We ran MEAM (force field) on Co in Fm-3m and found that its Hill shear modulus is 88.49 GPa, its Hill-averaged Young's modulus is 230.6 GPa, its elastic modulus C11 is 279.9 GPa, its elastic modulus C12 is 152.3 GPa, its elastic modulus C44 is 110.2 GPa and its Poisson's ratio (Voigt–Reuss–Hill average) is 0.303. Measurements on Co (Fm-3m) find a Young's modulus of 199.7 GPa (β (fcc), 298 K), a C11 of 225 GPa (298 K), a C12 of 160 GPa (298 K), a C44 of 92 GPa (298 K) and a Poisson's ratio of 0.337 (β (fcc), 298 K). Measurements on Co (P63/mmc) find a shear modulus of 78.5 GPa (298 K).
When SrAl2HfO6 in P4/mmm is calculated with RPBE (remark: doubtful: it includes the strain energy of another functional's geometry), the E_form is -2.61 eV atom⁻¹.